w-boron nitride (No. 186), shear strain of +2.25% between the [1-100] and [11-20] directions by optPBE-vdW (remark: without LO-TO splitting) => highest Γ-point phonon frequency 1114 cm-1 [measured: unstrained BN (hexagonal, AA' stacking, P63/mmc): highest zone-centre phonon = 1367 cm⁻¹ (infrared spectroscopy)]